Calculated properties

RS-DDH run on O6ScSn2Ta (space group Amm2) finished: computed lowest direct band-gap energy E_dir = 3.743 eV
r²SCAN+D3(BJ) run on BS (space group P-3m1) (remark: without LO-TO splitting) finished: highest phonon wavenumber at q = 0 (without LO–TO splitting) = 1049 1/cm [lab value: BS (rhombohedral layered r-BS, R-3m): highest zone-centre phonon 1041 cm⁻¹ (powder, Raman scattering)]
r2SCAN meta-GGA run on F6MnTi (space group Fm-3m), ε = +2% along [111], all other strain components zero finished: lowest q = 0 optical phonon frequency ν_opt (minus sign if imaginary) = 24.10 1/cm
r2SCAN meta-GGA run on AuCuPd2V6 (space group Amm2), uniaxial strain ε = -3% along [001] finished: N(E) within ~0.2 eV of E_F = 0.803 states/eV per atom, E(ε) − E(0) = 3.321 meV/atom, uniaxial stress (+ tensile, − compressive) = -2.890 GPa